Computed values

- ZrNbN2 (P-6m2), +4.5% uniaxial strain along [11-20]: r2SCAN meta-GGA atomic volume 11.6 Å³/atom
- MgO₂Zn (P4̄m2), (001) in-plane biaxial strain of +2%: DFT (PBE) atomic volume 12.4 Å³/atom
- NbSe₂ (P6₃/mmc), external pressure of 2 GPa: GFN1-xTB (tight binding) atomic volume 17.0 Å³/atom [experiment: NbSe2 (P63/mmc) at ambient pressure: volume 21.44 Å³/atom (diffraction)]
- TiNi (P4/nmm), at 7.5 GPa: DFT (PBE) atomic volume 13.1 Å³/atom [experiment: TiNi (P21/m) at ambient pressure: volume 13.68 Å³/atom (diffraction)]
- NRu₂ (R3̄m): PET-OMAD-S (machine-learned potential) atomic volume 10.8 Å³/atom
- N₈PbSi₅ (F4̄3m): GFN1-xTB (tight binding) atomic volume 9.9 Å³/atom
- CdHg₂Te₃ (Imm2), (010) in-plane biaxial strain of -2%: PET-OMat-S (machine-learned potential) atomic volume 35.9 Å³/atom
- IrO2 (P42/mnm), -0.75% biaxial strain in the (001) plane: vdW-DF-C09 atomic volume 10.5 Å³/atom [experiment: unstrained IrO2 (P42/mnm): volume 10.68 Å³/atom (diffraction)]
- BiO₃Ru (R3c), -4.5% uniaxial strain parallel to [0001]: MACE-MPA-0 (machine-learned potential) atomic volume 12.5 Å³/atom
- O₅Se₄W₃ (Amm2): rev-vdW-DF2 atomic volume 22.4 Å³/atom
- CdS₂Zn (P3m1), (0001) in-plane biaxial strain of -0.5%: DFT-LDA atomic volume 20.9 Å³/atom
- SSe₃W₂ (P3m1): GFN1-xTB (tight binding) atomic volume 18.3 Å³/atom